{"compound": "Ba2ZnWO6 (barium zinc tungstate)", "space_group": "Fm-3m", "method": "r2SCAN with spin–orbit coupling", "r2SCAN band gap with spin-orbit coupling [eV]": 3.35}
{"compound": "C10H9N3", "space_group": "P-1", "method": "r2SCAN with spin–orbit coupling", "r2SCAN band gap with spin-orbit coupling [eV]": 2.71}
{"compound": "SrGaPaO5", "space_group": "C2/c", "method": "r2SCAN with spin–orbit coupling", "r2SCAN band gap with spin-orbit coupling [eV]": 3.50}
{"compound": "RhTaO4", "space_group": "I41md", "method": "r2SCAN with spin–orbit coupling", "r2SCAN band gap with spin-orbit coupling [eV]": 1.31}
{"compound": "ordered K2.5Na0.5S2O6Cl", "space_group": "P4/mnc", "method": "r2SCAN with spin–orbit coupling", "r2SCAN band gap with spin-orbit coupling [eV]": 6.23}
{"compound": "Cs3PbIn3Br8", "space_group": "R-3m", "method": "r2SCAN with spin–orbit coupling", "r2SCAN band gap with spin-orbit coupling [eV]": 2.51}
{"compound": "C12H9N3O2S", "space_group": "P-1", "method": "r2SCAN with spin–orbit coupling", "r2SCAN band gap with spin-orbit coupling [eV]": 2.46}
{"compound": "C6H9ClN2O6S", "space_group": "P21", "method": "r2SCAN with spin–orbit coupling", "r2SCAN band gap with spin-orbit coupling [eV]": 4.32}
{"compound": "C16H12N2S2", "space_group": "P21/m", "method": "r2SCAN with spin–orbit coupling", "r2SCAN band gap with spin-orbit coupling [eV]": 1.86}
{"compound": "BaMgF4 (barium magnesium tetrafluoride)", "space_group": "Cmcm", "method": "r2SCAN with spin–orbit coupling", "r2SCAN band gap with spin-orbit coupling [eV]": 8.13, "experiment": "BaMgF4 (Cmc21): optical gap = 9.5 eV (absorption onset from transmission and excitation spectra)"}
{"compound": "C3H3CuN2", "space_group": "P21/c", "method": "r2SCAN with spin–orbit coupling", "r2SCAN band gap with spin-orbit coupling [eV]": 2.60}
{"compound": "C8H6O4S2W", "space_group": "P-1", "method": "r2SCAN with spin–orbit coupling", "r2SCAN band gap with spin-orbit coupling [eV]": 1.98}
{"compound": "C14H17ClN2", "space_group": "P-1", "method": "r2SCAN with spin–orbit coupling", "r2SCAN band gap with spin-orbit coupling [eV]": 4.09}
{"compound": "Ac2H2TeSe", "space_group": "P-3m1", "method": "r2SCAN with spin–orbit coupling", "r2SCAN band gap with spin-orbit coupling [eV]": 2.39}
{"compound": "YScSi2O7", "space_group": "C2", "method": "r2SCAN with spin–orbit coupling", "r2SCAN band gap with spin-orbit coupling [eV]": 5.29}
{"compound": "La8Si5ON14", "space_group": "P-1", "method": "r2SCAN with spin–orbit coupling", "r2SCAN band gap with spin-orbit coupling [eV]": 2.70}
{"compound": "C11H8O4", "space_group": "P-1", "method": "r2SCAN with spin–orbit coupling", "r2SCAN band gap with spin-orbit coupling [eV]": 2.48}
{"compound": "C15H8Cl5NO", "space_group": "P-1", "method": "r2SCAN with spin–orbit coupling", "r2SCAN band gap with spin-orbit coupling [eV]": 3.04}
{"compound": "KCdSbBr6", "space_group": "P312", "method": "r2SCAN with spin–orbit coupling", "r2SCAN band gap with spin-orbit coupling [eV]": 2.89}
{"compound": "KLuBeF6", "space_group": "P21/m", "method": "r2SCAN with spin–orbit coupling", "r2SCAN band gap with spin-orbit coupling [eV]": 7.22}
{"compound": "Cs2HgF4", "space_group": "I4/mmm", "method": "r2SCAN with spin–orbit coupling", "r2SCAN band gap with spin-orbit coupling [eV]": 2.48}
{"compound": "C5H6N3NaO7", "space_group": "P21/m", "method": "r2SCAN with spin–orbit coupling", "r2SCAN band gap with spin-orbit coupling [eV]": 2.28}
{"compound": "PtGeO4", "space_group": "C2/m", "method": "r2SCAN with spin–orbit coupling", "r2SCAN band gap with spin-orbit coupling [eV]": 2.27}
{"compound": "AgAuF4 (silver tetrafluoroaurate)", "space_group": "C2/c", "method": "r2SCAN with spin–orbit coupling", "r2SCAN band gap with spin-orbit coupling [eV]": 1.65}
{"compound": "C15H15NO3S", "space_group": "P-1", "method": "r2SCAN with spin–orbit coupling", "r2SCAN band gap with spin-orbit coupling [eV]": 3.98}
{"compound": "ordered Cd0.5Zn0.5Cl2", "space_group": "C2/m", "method": "r2SCAN with spin–orbit coupling", "r2SCAN band gap with spin-orbit coupling [eV]": 4.47}
{"compound": "Rb2HgSeBr6", "space_group": "I4/mmm", "method": "r2SCAN with spin–orbit coupling", "r2SCAN band gap with spin-orbit coupling [eV]": 1.19}
{"compound": "Tl2SrThCl8", "space_group": "Pmmm", "method": "r2SCAN with spin–orbit coupling", "r2SCAN band gap with spin-orbit coupling [eV]": 3.22}
{"compound": "SrHgCl6", "space_group": "P-1", "method": "r2SCAN with spin–orbit coupling", "r2SCAN band gap with spin-orbit coupling [eV]": 2.29}
{"compound": "Lu2Ge2O7 (lutetium digermanate)", "space_group": "P-1", "method": "r2SCAN with spin–orbit coupling", "r2SCAN band gap with spin-orbit coupling [eV]": 4.14}
{"compound": "IrF3 (iridium(III) fluoride)", "space_group": "Fd-3m", "method": "r2SCAN with spin–orbit coupling", "r2SCAN band gap with spin-orbit coupling [eV]": 1.57}
{"compound": "SbPoCl", "space_group": "P3m1", "method": "r2SCAN with spin–orbit coupling", "r2SCAN band gap with spin-orbit coupling [eV]": 0.15}